Simulation summary

MnCr2Co3 (C2/m), on the lattice of MnPt2Co3 by DFT-HSE06 → density of states within about 0.2 eV of the Fermi level 0.497 states/eV per atom, spin polarisation near the Fermi level 4.10 %, largest spin moment on one atom 4.075 μB
tetragonal AgCuIn (I4/mmm) by DFT-PBEsol → density of states within about 0.2 eV of the Fermi level 0.399 states/eV per atom
cubic Mn3Ge (Pm-3m), spins up-up-down by r²SCAN+SOC → density of states within about 0.2 eV of the Fermi level 0.507 states/eV per atom, largest spin moment on one atom 3.395 μB, largest orbital moment on one atom, in size 0.009 μB; vs observed: Mn3Ge (hexagonal, breathing kagome, P63/mmc): ordered moment = 2.2 μB (for Mn, 10 K, polarized neutron diffraction)
D022 ZrAl3 by DFT-PBEsol → density of states within about 0.2 eV of the Fermi level 0.345 states/eV per atom, mean Fermi velocity 5.898 10⁵ m/s, shear modulus (Hill average) 87.14 GPa, Young's modulus (Hill average) 206.1 GPa, elastic constant C11 194.1 GPa, elastic constant C12 91.87 GPa; vs observed: ZrAl3 (tetragonal, I4/mmm): Young's modulus = 196 GPa
rhombohedral Hg3Be2Te5 (R-3m) by DFT-PBEsol (remark: doubtful: the k-mesh, or the interpolation on it, may be too coarse) → density of states within about 0.2 eV of the Fermi level 0.545 states/eV per atom
hexagonal SrAgSn (P-6m2) by HSE03 → density of states within about 0.2 eV of the Fermi level 0.204 states/eV per atom
tetragonal MoNi5Al4 (P4/mmm) by DFT-r2SCAN → density of states within about 0.2 eV of the Fermi level 0.587 states/eV per atom
monoclinic TlInSe (C2/m), +0.5% biaxial strain in the (001) plane by DFT-PBEsol → density of states within about 0.2 eV of the Fermi level 0.250 states/eV per atom, energy relative to the unstrained cell 0.025 meV/atom, mean in-plane stress, positive in tension 0.114 GPa
trigonal Ga4NAs3 (P3m1) by DFT-r2SCAN → density of states within about 0.2 eV of the Fermi level 0.059 states/eV per atom
Hf4Ni3Au (Pm) by DFT-HSE06 → density of states within about 0.2 eV of the Fermi level 0.434 states/eV per atom
hexagonal Sc2Al (P63/mmc) by DFT-r2SCAN → density of states within about 0.2 eV of the Fermi level 1.188 states/eV per atom
infinite-layer SrCuO2 (P4/mmm), -3.6% biaxial strain in the (100) plane, other dimensions held by DFT-HSE06 → density of states within about 0.2 eV of the Fermi level 0.136 states/eV per atom, energy relative to the unstrained cell 30.31 meV/atom, mean in-plane stress, positive in tension -11.41 GPa
HfCuIn (P-62m), +1.5% biaxial strain in the (0001) plane by WC → density of states within about 0.2 eV of the Fermi level 0.405 states/eV per atom
tetragonal CoNi2Pd (P4/mmm) by PBEsol+SOC → density of states within about 0.2 eV of the Fermi level 1.140 states/eV per atom, largest spin moment on one atom 1.763 μB, largest orbital moment on one atom, in size 0.078 μB
monoclinic Ba2C2Cl (C2/c) by SG4 → density of states within about 0.2 eV of the Fermi level 0.388 states/eV per atom
monoclinic RuCo2Ni (Cm), +2.25% shear strain between [100] and [010] by DFT (LDA) → density of states within about 0.2 eV of the Fermi level 1.567 states/eV per atom, mean Fermi velocity 2.322 10⁵ m/s, spin polarisation near the Fermi level -9.14 %, largest spin moment on one atom 0.984 μB